Simulation summary

| formula | space group | system | measured | method | remark | net spin moment [μB/atom] |
|---|---|---|---|---|---|---|
| Fe₃In | Pm3̄m, No. 221 | - | - | rSCAN | - | 1.90 |
| Heusler MnNi₂Sb | - | - | saturation moment per atom = 0.88 μB (L21, spontaneous magnetisation at 4.2 or 5 K) | DFT (PBEsol) | - | 0.97 |
| HfV₂N | P4/nmm, No. 129 | on the lattice of HfTa2N | - | WC | doubtful | 0.24 |
| NbNi | P4/mmm, No. 123 | on the lattice of VNi | - | HSE06 hybrid DFT | - | 0.21 |
| Cu2MnSiSe4 | I-42m | +1.6% biaxial strain in the (001) plane | - | M06-SX | - | 0.62 |
| MnCd₃Se₄ | P4̄2m, No. 111 | on the lattice of MnHg3Se4 | - | r2SCAN meta-GGA | - | 0.00 |
| L10 CoPt | P4/mmm | +1.2% uniaxial strain along [110] | unstrained CoPt (P4/mmm): net moment = 1.2 μB/atom | BEEF-vdW | - | 1.15 |
| HfCo₃ | Pm3̄m, No. 221 | on the lattice of HfIr3 | unstrained HfCo3 (C15, Fd-3m): saturation moment per atom = 0.09 μB | DFT (PBEsol) | - | 0.69 |
| K2VBr3F | Immm | - | - | DFT-LDA | not the ground state | 0.43 |
| CoAu₅ | Cmmm, No. 65 | - | - | HISS | not the ground state | 0.34 |
| ScCo₄Zn | F4̄3m, No. 216 | +3% uniaxial strain along [111] | - | r2SCAN meta-GGA | - | 0.97 |
| MnCu₄In | F4̄3m, No. 216 | +3% uniaxial strain along [110], other dimensions held | - | DFT-LDA | - | 0.66 |
| LaTiZnGe₂ | I4̄m2, No. 119 | - | - | r2SCAN meta-GGA | - | 0.15 |
| LaIrBiO6 | P312 | - | - | r2SCAN+rVV10 | - | 0.11 |
| iron digermanide (FeGe₂) | I4/mcm, No. 140 | +1.6% biaxial strain in the (110) plane | - | DFT (PBEsol) | - | 0.36 |
| EuCa₃Zn₂ | P4mm, No. 99 | - | - | HSE06 hybrid DFT | - | 1.22 |
| Fe₂BiSbO₈ | Immm, No. 71 | - | - | HSE06 hybrid DFT | not the ground state | 0.83 |
| LaCo4Al | Cmmm | - | - | optB88-vdW | - | 0.70 |
| BaRuF6 | R-3m | - | - | LDA+SOC | - | 0.25 |
| MgVI₄ | R3̄m, No. 166 | - | - | rVV10 | - | 0.50 |
| antiperovskite Mn₃HgN | - | - | - | MS2 | not the ground state | 2.06 |
| Ba₂MnZn₂As₂O₂ | I4/mmm, No. 139 | -1% biaxial strain in the (001) plane | - | HSE06 hybrid DFT | - | 0.55 |
| Fe₂CoB₂ | P2/m, No. 10 | - | - | PBEsol+SOC | - | 0.97 |
| triiron aluminide (Fe₃Al) | Fm3̄m, No. 225 | -1% biaxial strain in the (001) plane | unstrained Fe3Al (Fm-3m): saturation moment per atom = 1.3 μB | r2SCAN meta-GGA | - | 1.88 |
| EuAg₂GaGe | I4mm, No. 107 | - | - | DFT (PBEsol) | - | 1.36 |
| PtNi₅ | P6̄m2, No. 187 | +0.75% biaxial strain in the (0001) plane | - | PBEsol+SOC | - | 0.60 |
| RhNi₂Sn | P4/mmm, No. 123 | - | - | HSE06 hybrid DFT | - | 0.29 |
| V₄RhAu₃ | I4/mmm, No. 139 | on the lattice of Ta4RhAu3 | - | AM05 | - | 0.00 |
| MnCo5P | P4/mmm | - | - | r2SCAN meta-GGA | - | 1.37 |
| NbVMn₂ | Fm3̄m, No. 225 | on the lattice of NbVMo2 | - | vdW-DF-C09 | doubtful | 0.13 |
| WCu₅ | R32, No. 155 | - | - | HSE06 hybrid DFT | - | 0.25 |
| SnGeMoSiO₆ | R3, No. 146 | - | - | r2SCAN meta-GGA | - | 0.20 |